{"compound": "V2CaO6", "space_group": "C2/m", "method": "r2SCAN meta-GGA", "volume [Å³/atom]": 14.2}
{"compound": "Al6Ga3Zr2Hf", "space_group": "Fmmm", "method": "DFT (PBEsol)", "volume [Å³/atom]": 17.1}
{"compound": "ordered Ge0.375Si0.625", "space_group": "R3m", "system": "uniaxially strained by -0.8% along [0001]", "method": "PET-OMAD-S (machine-learned potential)", "volume [Å³/atom]": 20.8}
{"compound": "Zr3Mg", "space_group": "I4/mmm", "system": "biaxially strained by +1.5% in the (001) plane", "method": "r2SCAN meta-GGA", "volume [Å³/atom]": 22.9}
{"compound": "Cs3ClBr2", "space_group": "Immm", "method": "HSE12", "volume [Å³/atom]": 47.4}
{"compound": "CuK4TlO2S", "space_group": "P4/mmm", "method": "DFT (PBEsol)", "volume [Å³/atom]": 26.3}
{"compound": "Ru2PbO6", "space_group": "P-31m", "method": "r2SCAN meta-GGA", "volume [Å³/atom]": 13.3}
{"compound": "GaNb2PbSb2", "space_group": "P-4m2", "method": "r2SCAN meta-GGA", "volume [Å³/atom]": 21.0}
{"compound": "In5AgY", "space_group": "P4/mmm", "method": "DFT (PBEsol)", "volume [Å³/atom]": 23.8}
{"compound": "HfRuTi2N2", "space_group": "Pm", "method": "HSE06 hybrid DFT", "volume [Å³/atom]": 12.5}
{"compound": "LaSe2", "space_group": "Immm", "system": "biaxially strained by +0.75% in the (010) plane", "method": "optB88-vdW", "volume [Å³/atom]": 30.0}
{"compound": "AlKSiO4", "space_group": "I-4", "method": "r2SCAN meta-GGA", "volume [Å³/atom]": 15.4, "experiment": "AlKSiO4 (P63): volume = 14.35 Å³/atom (diffraction)"}